orthorhombic Pb₂SiGe₃ in No. 44 by r2SCAN meta-GGA => volume 28 Å³ per atom
monoclinic Si in No. 11 by Tersoff (force field) => volume 21 Å³ per atom [experiment: Si (Fd-3m): volume 20.02 Å³/atom (diffraction)]
monoclinic Lu₆In₃PN₂ in No. 12 by PET-OMat-S (machine-learned potential) => volume 21 Å³ per atom
Ca4Bi2O in I4/mmm by r2SCAN meta-GGA => volume 26 Å³ per atom